| crystal | space group | case | theory | remark | result | observed |
|---|---|---|---|---|---|---|
| PdO₂F₂ | P1̄, #2 | V_F⁰ (site 2 of 2), 30-atom supercell | B3LYP | - | calculated maximum bandgap in the neighbourhood of the Fermi energy 1.785 eV; calculated energy separation between the highest filled and lowest empty states 1.785 eV; total spin moment ms of the cell 1 μ_B; largest single-site spin moment (m_max) 0.464 μ_B | - |
| Ca2Ni | Pnma | - | OFR2 | - | DOS near EF (about ±0.4 eV) 0.839 states/eV per atom | - |
| In₃Se₂S₂ | C2/m, #12 | (1 1 0) surface, t_film = 11.1 Å | PBEsol+D3(BJ) | - | WF 5.16 eV | - |
| Mn₆CN₂ | P3̄1m, #162 | (112̄0) surface, t_film = 9.4 Å | HSE | - | calculated Eg 0.00 eV | - |
| alpha-Nb₃Br₈ | - | - | r2SCAN+D3(BJ)-ATM | - | V/N 26.0 Å^3/atom | Nb3Br8 (R-3m): volume 25.64 Å³/atom (diffraction) |
| U-Pd-Ga compound UPdGa | P6̄2m, #189 | - | r²SCAN | - | net magnetic moment μ 0.79 μ_B/atom | - |
| Sr₂PdCuAs₂ (strontium palladium copper arsenide) | P6̄m2, #187 | As_Cu⁰, 24-atom simulation cell, with respect to the elemental phases | r²SCAN | - | defect formation energy 0.35 eV | - |
| Pt3In2 | P63/mmc | Bi substituting for Pt, 1 in 24 | optPBE-vdW | doubtful: it includes the strain energy of another functional's geometry | energy of substitution 1.79 eV | - |
| InGa₅Se₂S₄ | Cm, #8 | nanosheet, 1L nanosheet | r2SCAN+D3(BJ) | doubtful | ionisation energy 6.40 eV | - |
| MgAgCl₃ (magnesium silver chloride) | P2₁/m, #11 | V_Cl⁰ (next to 3 Mg), 40-atom supercell | GGA-PBEsol | - | mean outward displacement of first-shell atoms from the defect site 0.377 Å; largest atomic shift in the host crystal 0.754 Å | - |
| Be₂Zn₃SSe₄ | I4̄m2, #119 | Te_S, sublattice concentration 1/5 | HSE | - | energy of substitution 1.07 eV | - |
| Al5P2Sb3 | I-4m2 | neutral Al-on-Sb antisite (site 2 of 2), 50-atom cell, from the pure elements | r²SCAN | - | defect formation energy 2.77 eV | - |
| FePtPd3Ni3 | P-4m2 | - | r²SCAN | - | DOS near EF (about ±0.4 eV) 0.923 states/eV per atom; spin polarization ratio near the Fermi energy -65.61 %; largest single-site spin moment (m_max) 3.436 μ_B | - |
| ZrTi2SnS8 | P2/m | neutral Sn interstitial, 24-atom cell | HSE06+D3(BJ) | - | calculated energy separation between the highest filled and lowest empty states 0.000 eV | - |
| TiAlN₂ (titanium aluminum nitride) | R3̄m, #166 | - | r²SCAN | - | ΔHf -1.62 eV per atom | - |
| Hf₂AsP | R3̄m, #166 | W_Hf, sublattice concentration 1/32 | GGA-PBEsol | - | energy of substitution 2.85 eV | - |